Calculated properties

In the lab, unstrained Ca2Ge (P63mc) shows a volume of 31.39 Å³/atom (diffraction). With PBEsol, we obtain for Ca2Ge in Pnma (-1% biaxial strain in the (001) plane) a mean atomic volume of 26.6 Å³ per atom.